DFT results

As measured, unstrained NbCo2Al (Fm-3m) has an ordered moment of 0.67 μB (for Co). At the r2SCAN level, L21 NbCo$_{2}$Al (applied [001]–[110] shear of +3%) shows a density of states within about 0.2 eV of the Fermi level of 0.212 states/eV per atom, a mean Fermi velocity of 4.509 10⁵ m/s, a spin polarisation near the Fermi level of 99.96 %, a largest spin moment on one atom of 1.190 μB, an energy relative to the unstrained cell of 4.946 meV/atom and a shear stress of 4.043 GPa.
At the BEEF-vdW level, RhAl7 in P4/mmm shows a density of states within about 0.2 eV of the Fermi level of 0.339 states/eV per atom.
At the r²SCAN+SOC level, orthorhombic ordered YGa$_{1.5}$Al$_{1.5}$ in Pmmm shows a density of states within about 0.2 eV of the Fermi level of 0.364 states/eV per atom.
According to rSCAN, CdY2Ag in P4/mmm (-2.4% biaxial strain in the (001) plane) has a density of states within about 0.2 eV of the Fermi level of 0.705 states/eV per atom and a mean Fermi velocity of 4.017 10⁵ m/s.
At the r2SCAN level, rhombohedral NiAuIn$_{2}$ in R3m shows a density of states within about 0.2 eV of the Fermi level of 0.470 states/eV per atom and a mean Fermi velocity of 6.510 10⁵ m/s.
According to LDA, η-Ti$_{3}$N$_{2}$ has a density of states within about 0.2 eV of the Fermi level of 0.553 states/eV per atom.
At the PBEsol level, NbWRuCu in Pmm2 shows a density of states within about 0.2 eV of the Fermi level of 0.789 states/eV per atom, a mean Fermi velocity of 3.485 10⁵ m/s, a Drude plasma energy (mean over directions) of 4.770 eV and a resistivity times mean free path, ρλ (mean over directions) of 9.627 10⁻¹⁶ Ω m².
At the LDA level, cubic MnCoNiCd in F$\bar{4}$3m shows a density of states within about 0.2 eV of the Fermi level of 0.641 states/eV per atom, a mean Fermi velocity of 2.200 10⁵ m/s, a spin polarisation near the Fermi level of 47.02 % and a largest spin moment on one atom of 2.886 μB.
According to optB86b-vdW, GeSi3 in R-3 (-0.5% uniaxial strain along [0001]) has a density of states within about 0.2 eV of the Fermi level of 0.106 states/eV per atom.
According to HSE12s, tetragonal Ag$_{3}$Pt$_{4}$Zn in I4/mmm has a density of states within about 0.2 eV of the Fermi level of 0.283 states/eV per atom.
At the r2SCAN level, TaNb2Mn in Immm shows a density of states within about 0.2 eV of the Fermi level of 0.569 states/eV per atom and a mean Fermi velocity of 5.322 10⁵ m/s.
At the vdW-DF2 level, hexagonal SrGa$_{2}$ in P6/mmm (cell parameters taken from LaGa$_{2}$) shows a density of states within about 0.2 eV of the Fermi level of 0.560 states/eV per atom and a mean Fermi velocity of 4.331 10⁵ m/s.